First-principles data

When the Mn-Cu-Zn compound MnCu2Zn [P4/mmm] (-0.5% isotropic strain within the (001) plane) is calculated with GGA-PBEsol, the magnetization M is 0.00 μB per atom.

When chromium titanium hafnium nitride (CrTi2HfN4) [R3m] is calculated with GGA-PBEsol, the magnetization M is 0.26 μB per atom.

When Fe3PtNi4 [Pmmm] is calculated with WC, the magnetization M is 1.36 μB per atom.

We ran vdW-DF2 on manganese nickel indium nitride (MnNi2InN) [P4/mmm] and found that its magnetization M is 0.44 μB per atom.

When the U-Ni-Ag-Sn compound U2NiAgSn2 [P-6m2] is calculated with r²SCAN, the magnetization M is 1.03 μB per atom.

We ran GGA-PBEsol on MnFe2 [Fmmm] (+1.6% biaxial strain in the (001) plane, other dimensions held) and found that its magnetization M is 1.69 μB per atom.

We ran r2SCAN-L on Ba3Ta2CrO9 [P-3m1] (-2% uniaxial strain along [0001]) and found that its magnetization M is 0.13 μB per atom.

When cubic CsMnCl3 is calculated with GGA-PBEsol, the magnetization M is 0.00 μB per atom.

When the Eu-Zn-In compound EuZnIn [Imm2] (+0.8% isotropic strain within the (001) plane) is calculated with r²SCAN, the magnetization M is 2.39 μB per atom. Measurements on unstrained EuZnIn (alloy, Imma) find a saturation moment per atom of 2.333 μB (in a saturating field, 5 K, magnetisation).

When the Rh-Co compound RhCo [Pm-3m] is calculated with vdW-DF-cx, the magnetization M is 1.48 μB per atom.

We ran GGA-PBEsol on barium iridium oxide (Ba3IrO6) [C2/m] (+1.2% isotropic strain within the (010) plane) (remark: doubtful: two programs disagree under PBEsol) and found that its magnetization M is 0.30 μB per atom.

We ran GGA-PBEsol on the Hf-Fe-Pd compound HfFe2Pd9 [P4/mmm] (+2% (110) biaxial strain, out-of-plane dimension fixed) and found that its magnetization M is 0.72 μB per atom.

When barium gadolinium iron oxide (BaGdFe4O7) [I-4] is calculated with r²SCAN, the magnetization M is 1.85 μB per atom.

We ran GGA-PBEsol on MnCu4In3 [P3m1] and found that its magnetization M is 0.48 μB per atom.

When the Ta-Mn-Co compound TaMnCo2 [P4/mmm] (↑↑↓ spin order) is calculated with BLYP, the magnetization M is 0.17 μB per atom.

We ran WC on zinc copper oxide (Zn7CuO8) [P4/mmm] and found that its magnetization M is 0.03 μB per atom.

We ran r²SCAN on hafnium zirconium vanadium nitride (Hf2ZrVN4) [Pmmm] (under 12 GPa pressure) and found that its magnetization M is 0.27 μB per atom.

We ran r²SCAN on the Sc-Co-Mn compound Sc3CoMn2 [P4/mmm] and found that its magnetization M is 1.00 μB per atom.

We ran BEEF-vdW on CoCu3 [Pm-3m] (spins up-up-down-down) and found that its magnetization M is 0.00 μB per atom.

When the Pd-Co-Pt-Sn compound PdCo2PtSn2 [P3m1] is calculated with DFT-LDA, the magnetization M is 0.05 μB per atom.

When cubic perovskite SrVO3 (+2.25% [110]/[001] shear strain) is calculated with r²SCAN, the magnetization M is 0.20 μB per atom.

When epsilon-Fe3Ge (parallel spin alignment) is calculated with mBEEF, the magnetization M is 1.80 μB per atom. As measured, Fe3Ge (Ni3Sn type, P63/mmc) has a saturation moment per atom of 1.43 μB.

We ran DFT-LDA on manganese iron germanide (MnFeGe2) [P4/mmm] and found that its magnetization M is 0.16 μB per atom.

We ran r²SCAN on MnFeIr2Co2In2 [P-4m2] (P-4m2-ordered, unlike-pair fraction 100%) and found that its magnetization M is 1.24 μB per atom.